First-principles data

beta-Ga₂Se₃; hybrid DFT (HSE06); theoretical width of the largest electronic gap close to EF: 2.099 eV; theoretical occupied-unoccupied gap: 2.099 eV; vs experiment: band gap = 1.98 eV (β, 300 K, electrical)
LaFeAl₂O₆ (lanthanum iron aluminum oxide) in R3, neutral Fe-on-Al antisite defect (site 2 of 2), supercell of 40 atoms; optB88-vdW (remark: not the ground state; doubtful); theoretical width of the largest electronic gap close to EF: 0.274 eV
M-YTaO₄; r2SCAN+rVV10; theoretical width of the largest electronic gap close to EF: 4.638 eV; theoretical occupied-unoccupied gap: 4.638 eV; vs experiment: band gap = 5.0 eV (transmittance)
PbCd₃Se₂Te₂ in Pm; DFT-PBEsol; theoretical width of the largest electronic gap close to EF: 1.121 eV; theoretical occupied-unoccupied gap: 1.121 eV
Ga₂Al₅BAs₈ in Fmm2; DFT-PBEsol; theoretical width of the largest electronic gap close to EF: 1.050 eV; theoretical occupied-unoccupied gap: 1.050 eV
RbAgC₂ (rubidium silver carbide) in P4/mmm, Cs on the Rb site, 1/8 substitution; DD-PBE0; theoretical width of the largest electronic gap close to EF: 4.738 eV; theoretical occupied-unoccupied gap: 4.738 eV
ZnGa₂O₄ spinel; mBEEF; theoretical width of the largest electronic gap close to EF: 3.312 eV; theoretical occupied-unoccupied gap: 3.312 eV
ilmenite-type ZnSnO₃ in R3̄, P on the Zn site, 25% P doping; HISS (remark: doubtful: it relaxed to a cell whose proportions differ from the given one's by over 8%); theoretical width of the largest electronic gap close to EF: 1.375 eV; theoretical occupied-unoccupied gap: 1.375 eV; net spin magnetization integrated over the cell: 1 Bohr magnetons; highest spin magnetic moment among all atomic sites: 0.189 Bohr magnetons; vs experiment: undoped ZnSnO3 (R-3): band gap = 3.7 eV (powder, optical absorption)
Y6ScInN8 in P2/m, Si substituting for N (site 3 of 4), 1 in 16; DD-PBE0; theoretical width of the largest electronic gap close to EF: 0.442 eV; theoretical occupied-unoccupied gap: 0.442 eV; net spin magnetization integrated over the cell: 1 Bohr magnetons; highest spin magnetic moment among all atomic sites: 0.230 Bohr magnetons
rhombohedral perovskite BiAlO₃, Er on the Bi site, 1/8 substitution; hybrid DFT (HSE06) (remark: doubtful); theoretical width of the largest electronic gap close to EF: 4.200 eV
ordered Mg₀.₇₅Zn₀.₂₅O in C2/c, Cu on the Zn site, 1/4 substitution; DD-PBE0 (remark: doubtful); theoretical width of the largest electronic gap close to EF: 4.654 eV
Ga₄N₃P in Pmn2₁, neutral Ga monovacancy (site 3 of 3), supercell of 32 atoms; DSH (remark: doubtful); theoretical width of the largest electronic gap close to EF: 1.470 eV
GeSi2C3 in Cm; DFT-PBEsol; theoretical width of the largest electronic gap close to EF: 0.260 eV; theoretical occupied-unoccupied gap: 0.260 eV
powellite (CaMoO₄), Lu on the Ca site, 12.5% Lu doping; hybrid DFT (HSE06) (remark: doubtful: the run may have ended in a false, metastable or unconverged electronic or spin state); theoretical width of the largest electronic gap close to EF: 4.081 eV; theoretical occupied-unoccupied gap: 0.000 eV; highest spin magnetic moment among all atomic sites: 0.250 Bohr magnetons; vs experiment: undoped CaMoO4 (tetragonal scheelite, I41/a): band gap = 3.79 eV (powder, UV-vis diffuse reflectance)
SrSnO₃ (strontium tin oxide) in Imma, P on the O site (4-fold site), 4.17% P doping; hybrid DFT (HSE06); theoretical width of the largest electronic gap close to EF: 1.511 eV; theoretical occupied-unoccupied gap: 1.511 eV; net spin magnetization integrated over the cell: 1 Bohr magnetons; highest spin magnetic moment among all atomic sites: 0.357 Bohr magnetons; vs experiment: undoped SrSnO3 (perovskite, Pnma): optical gap = 4.06 eV
AgNCO in P2₁/m, Ge on the C site, 1/8 substitution; PBE0-1/3; theoretical width of the largest electronic gap close to EF: 4.654 eV; theoretical occupied-unoccupied gap: 4.654 eV
Mg₂Cd₄S₃Se₃ in P2/m, neutral Mg monovacancy, supercell of 24 atoms; DFT (r2SCAN); theoretical width of the largest electronic gap close to EF: 0.401 eV; theoretical occupied-unoccupied gap: 0.000 eV
CsRbTe₃ (cesium rubidium telluride) in Cc, neutral Cs-on-Rb antisite defect, supercell of 30 atoms; HISS; theoretical width of the largest electronic gap close to EF: 1.312 eV; theoretical occupied-unoccupied gap: 1.312 eV
K₂Na₃AuO₄ (potassium sodium gold oxide) in C2/m, Ca on the K site, 1/6 substitution; r2SCAN0; theoretical width of the largest electronic gap close to EF: 2.679 eV; net spin magnetization integrated over the cell: 1 Bohr magnetons; highest spin magnetic moment among all atomic sites: 0.242 Bohr magnetons
La2Se2HF in P-6m2, neutral La vacancy (next to 3 F), 24-atom cell; hybrid DFT (HSE06) (remark: doubtful: the cells may be in different spin or electronic states, so their differences needn't come from the stated change); theoretical width of the largest electronic gap close to EF: 2.632 eV
AgBF₄ in Cmcm; DD-r2SCANH; theoretical width of the largest electronic gap close to EF: 8.494 eV; theoretical occupied-unoccupied gap: 8.494 eV
monoclinic Ga2S3 in Cc, Te substituting for S (site 2 of 3), 1 in 18; hybrid DFT (HSE06); theoretical width of the largest electronic gap close to EF: 2.136 eV; theoretical occupied-unoccupied gap: 2.136 eV; vs experiment: undoped Ga2S3 (α, monoclinic, Cc): optical gap = 3.44 eV
Ba₄As₂ClI in P2/m, S on the Cl site, 1/4 substitution; hybrid DFT (HSE06); theoretical width of the largest electronic gap close to EF: 1.067 eV; theoretical occupied-unoccupied gap: 0.596 eV; net spin magnetization integrated over the cell: 1 Bohr magnetons; highest spin magnetic moment among all atomic sites: 0.508 Bohr magnetons
K₂PdF₆ (potassium palladium fluoride) in P3̄m1; DFT (r2SCAN); theoretical width of the largest electronic gap close to EF: 2.615 eV; theoretical occupied-unoccupied gap: 2.615 eV